Simulation summary

| formula | space group | case | functional | remark | result | expt. |
|---|---|---|---|---|---|---|
| O1-NiO2 | P-3m1 | sheet, 4 layers | r²SCAN | - | calculated minimum direct band gap 1.458 eV | - |
| Sn2AsBr | Pmn2_1 | two-dimensional structure, 2 layers thick | rev-vdW-DF2 | - | ionisation energy 5.32 eV | - |
| LaPt2GeSi | - | (010) slab, approximately 11 Å in thickness, {100}-oriented with respect to the parent tetragonal axes | PBE | - | E_vac − E_F 3.99 eV | - |
| MoCoNiSi3(11-20) slab | R3m | film 5.7 angstroms in thickness | PBE | - | near-Fermi-level density of states (DOS, window half-width ≈ 0.2 eV) 0.728 states/eV per atom | - |
| Ga2Al2SbPAs2 | Fmm2 | neutral Ga vacancy, 32-atom cell | r²SCAN | - | average nearest-neighbor outward relaxation at the defect site -0.156 Å; greatest distance moved by any host atom 0.482 Å | - |
| Hf2CN | P-1 | - | LDA | - | near-Fermi-level density of states (DOS, window half-width ≈ 0.4 eV) 0.229 states/eV per atom | - |
| LiMgVO4 | Cmcm | neutral vanadium vacancy, 28-atom supercell | PBEsol+U | - | maximum local spin moment 1.273 μB | - |
| tetragonal strontium titanium trioxide | - | N atom occupying an O lattice site (6-fold site), with 16.7% nitrogen | HSE03 | - | calculated widest band gap in the vicinity of the Fermi level 1.010 eV; calculated energy gap between occupied and unoccupied states 0.000 eV; total spin moment m_s of the cell 1 μB; maximum local spin moment 0.577 μB | undoped SrTiO3 (perovskite, I4/mcm): band gap 3.22 eV (single crystal, 8 K, photoluminescence) |
| PdNiSi2 | P2_1 | - | PET-OMat-S (machine-learned potential) | - | atomic volume 13.0 Å3/atom | - |
| caesium graphite(10-10) slab | P6/mmm | film 17.2 angstroms in thickness | PW91 | - | near-Fermi-level density of states (DOS, window half-width ≈ 0.2 eV) 0.382 states/eV per atom | - |
| Cs2O6BrCl | Cm | - | PBEsol | - | lattice parameter a 6.616 Å; lattice parameter b 6.385 Å; lattice parameter c 9.236 Å; mass density 4.067 g/cm3; mean nearest-neighbour distance 1.908 Å; conventional unit cell angle β 93.00 degrees | - |
| Sc2GaN3 | Immm | neutral Ga-on-Sc antisite, 30-atom cell, from the pure elements | PBE | - | defect formation energy 3.84 eV | - |
| La2Ni5Cu5 | Amm2 | - | r²SCAN | - | near-Fermi-level density of states (DOS, window half-width ≈ 0.4 eV) 0.518 states/eV per atom | - |
| Pb2SSe | P4/mmm | (110) surface, 12.0 Å film | PET-OMAD-S (machine-learned potential) | - | E_surf 0.20 J/m^2 | - |
| Hg6SeTe5(010) slab | Cm | film 13.7 angstroms in thickness | PBEsol | - | E_surf 0.19 J/m^2 | - |
| VGe3 | Pm-3n | neutral Ge vacancy, 32-atom supercell | PBEsol | - | near-Fermi-level density of states (DOS, window half-width ≈ 0.4 eV) 0.677 states/eV per atom; spin polarization ratio near the Fermi energy -0.05 %; total spin moment m_s of the cell 11.89 μB; maximum local spin moment 1.352 μB | - |
| zinc-blende AlAs | F-43m | (110) surface, 22.3 Å film | PBE+D3(BJ) | - | ionisation energy 5.32 eV | AlAs (F-43m): ionisation energy 6 eV |
| Nb3CN2 | Immm | (010) surface, 4.4 Å film | optB88-vdW | doubtful: it includes the strain energy of another functional's geometry | E_surf 1.53 J/m^2 | - |
| NaNbO3 | C2/c | - | PBEsol | - | formation energy from the elements -2.51 eV per atom | NaNbO3 (orthorhombic, Pbcm): formation enthalpy -1287 kJ/mol, or -2.668 eV/atom (298 K) |
| Ga5P2As3 | Imm2 | - | PBEsol | doubtful | ε_s 14.6 | - |
| C | - | Ge substituting for C in a sheet, 1 in 32 | HSE06 | doubtful | ionisation energy 4.69 eV | - |
| AuIn2Sn2 | Aea2 | Zn atom occupying an Au lattice site, with 25% zinc | revTPSS | - | near-Fermi-level density of states (DOS, window half-width ≈ 0.4 eV) 0.421 states/eV per atom | - |
| Ag8SO3 | F-43m | - | PBE | - | formation energy from the elements -0.06 eV per atom | - |
| ZrTiN2 | R-3m | W atom occupying a Ti lattice site, 1-in-7 replacement | r²SCAN | - | lattice parameter a 3.139 Å; lattice parameter c 15.24 Å; average bond length at the dopant site (6 nearest neighbors) 2.209 Å; volumetric strain based on volume per atom 0.169 % | - |
| ScNbP2Br2 | Pm | two-dimensional structure, 3 layers thick | PBE+D3(BJ) | doubtful | ionisation energy 5.63 eV | - |
| Sn3GeSe8 | P-3m1 | - | PET-OMat-S+D3(BJ) (machine-learned potential) | - | formation energy from the elements -0.31 eV per atom | - |
| Au2AgSn(11-20) slab | P-6m2 | film 8.3 angstroms in thickness | PBE+D3(BJ) | doubtful: it includes the strain energy of another functional's geometry | E_surf 0.79 J/m^2 | - |
| 1T-titanium(IV) selenide | - | two-dimensional structure, 2 layers thick | PBE+D3(BJ) | - | mean nearest-neighbour distance 2.544 Å; thickness t measured between outermost atomic centres 9.074 Å; average spacing between neighboring layers 5.936 Å | - |
| W2SSe3 | C2/m | sheet, 2 layers | PBE+D3(BJ) | - | mean nearest-neighbour distance 2.472 Å; thickness t measured between outermost atomic centres 9.862 Å; average spacing between neighboring layers 6.396 Å | - |
| AlIn2Ga2P5 | I-4m2 | - | LDA | - | hole effective mass (harmonic mean over directions) 0.203 m0; highest zone-center phonon frequency of the computed cell 440.7 1/cm; In3Ga2P5–Al3Ga2P5 mixing energy (I-4m2 endmembers as reference) 6.941 meV per atom | - |
| zirconium orthogermanate | P2_1/c | - | vdW-DF-cx | - | atomic volume 10.4 Å3/atom | ZrGeO4 (I41/a): volume 10.41 Å³/atom (diffraction) |
| GaAl2PAs2 | P3m1 | (11-20) surface, 7.9 Å film | HSE06@PBE | - | calculated minimum direct band gap 2.105 eV | - |